[revTPSS] Magnéli phase tetratitanium heptoxide: cell parameter a = 5.594 Å, cell length b = 6.912 Å, c lattice constant = 7.137 Å, interaxial angle alpha = 64.18 degrees, β angle = 71.14 degrees, unit cell angle ∠(a, b) = 75.16 degrees [experiment: a = 5.593 Å (X-ray diffraction, on the paper's own axes)]
[PBE+U] potassium tungstate (space group C2/m, No. 12): cell parameter a = 12.566 Å, cell length b = 6.277 Å, c lattice constant = 7.683 Å, β angle = 116.27 degrees [experiment: a = 12.39, b = 6.105, c = 7.56 Å (crystal structure determination, on the paper's own axes)]
[MS2] Ga2SnGeS6 (space group Fdd2): cell parameter a = 7.235 Å, cell length b = 45.155 Å, c lattice constant = 11.901 Å [experiment: a = 7.229, b = 45.366, c = 11.607 Å (298 K, diffraction, on the paper's own axes)]
[BEEF-vdW] chalcopyrite cadmium germanium arsenide: cell parameter a = 6.107 Å, c lattice constant = 11.540 Å [experiment: a = 5.94, c = 11.22 Å]
[DFT (PBE)] ferruccite (NaBF4) (space group Cmcm): cell parameter a = 6.978 Å, cell length b = 6.330 Å, c lattice constant = 6.965 Å [experiment: a = 6.842, b = 6.272, c = 6.795 Å (293 K, synchrotron powder XRD, on the paper's own axes)]
[BLYP] fangite (Tl3AsS4) (remark: it relaxed far from the starting structure): cell parameter a = 10.165 Å, cell length b = 11.786 Å, c lattice constant = 9.610 Å [experiment: a = 8.894, b = 10.855, c = 9.079 Å (diffraction, on the paper's own axes)]
[OFR2] osmium diantimonide (space group Pnnm, No. 58): cell parameter a = 5.943 Å, cell length b = 6.689 Å, c lattice constant = 3.223 Å [experiment: a = 5.912, b = 6.653, c = 3.196 Å (diffraction, on the paper's own axes)]
[r2SCAN meta-GGA] Zn2Mo3O8 (space group P63mc): cell parameter a = 5.762 Å, c lattice constant = 9.928 Å [experiment: a = 5.776 Å (synchrotron powder diffraction)]
[r2SCAN+rVV10] Ce3Al (space group P63/mmc, No. 194): cell parameter a = 6.710 Å, c lattice constant = 5.283 Å [experiment: a = 7.04, c = 5.45 Å (hexagonal)]
[revPBE] D03 Fe3Ga (space group Fm-3m): cell parameter a = 5.813 Å [experiment: a = 5.812 Å]
[optB86b-vdW] CsCl-type TiRu: cell parameter a = 3.061 Å [experiment: a = 3.06 Å (CsCl type)]
[PBE+D3] δ-Y2S3 (space group P21/m): cell parameter a = 10.117 Å, cell length b = 3.984 Å, c lattice constant = 17.445 Å, β angle = 98.66 degrees
[BLYP] Sr2SnSe5 (space group P21212, No. 18): cell parameter a = 12.456 Å, cell length b = 17.322 Å, c lattice constant = 8.971 Å [experiment: a = 12.057, b = 16.583, c = 8.639 Å (293 K, diffraction, on the paper's own axes)]
[revTPSS] WAl4 (space group Cm, No. 8): cell parameter a = 5.238 Å, cell length b = 17.655 Å, c lattice constant = 5.194 Å, β angle = 99.88 degrees
[RPBE] wurtz-stannite copper zinc silicon sulfide: cell parameter a = 7.471 Å, cell length b = 6.553 Å, c lattice constant = 6.231 Å [experiment: a = 7.437, b = 6.4, c = 6.139 Å (single crystal, 296 K, single-crystal X-ray diffraction, on the paper's own axes)]
[revPBE+D3] brown phase BaNd2CuO5: cell parameter a = 6.711 Å, c lattice constant = 5.841 Å [experiment: a = 6.703, c = 5.819 Å (diffraction)]
[DFT (PBEsol)] antimony pentoxide (space group C2/c, No. 15): cell parameter a = 12.724 Å, cell length b = 4.827 Å, c lattice constant = 5.462 Å, β angle = 103.70 degrees [experiment: a = 12.65, b = 4.78, c = 5.42 Å (powder, X-ray diffraction, on the paper's own axes)]
[optB86b-vdW] rhombohedral bismuth selenide (space group R-3m, No. 166): cell parameter a = 4.164 Å, c lattice constant = 28.916 Å [experiment: a = 4.14, c = 28.701 Å (rhombohedral, 300 K, hexagonal setting, powder XRD)]
[PBE+D3] half-Heusler HfCoSb (space group F-43m): cell parameter a = 6.008 Å [experiment: a = 6.04 Å]
[BEEF-vdW] ZnB12O14(OH)10 (space group P21/c, No. 14): cell parameter a = 11.798 Å, cell length b = 8.690 Å, c lattice constant = 8.824 Å, β angle = 102.47 degrees
[DFT (PBE)] K3SmGa3B12S12I (space group P6322, No. 182): cell parameter a = 13.056 Å, c lattice constant = 9.360 Å [experiment: a = 12.921, c = 9.318 Å (293 K, diffraction)]
[PBE+D3] D03 triiron aluminide: cell parameter a = 5.683 Å [experiment: a = 5.78 Å (DO3, given for 25-35 at.% Al)]
[revTPSS] hcp Mg (space group P63/mmc): cell parameter a = 3.171 Å, c lattice constant = 5.201 Å [experiment: a = 3.202, c = 5.208 Å (hcp, powder, 300 K, energy-dispersive synchrotron XRD)]
[PBE0] skutterudite rhodium triarsenide: cell parameter a = 8.451 Å [experiment: a = 8.443 Å (skutterudite, 298 K)]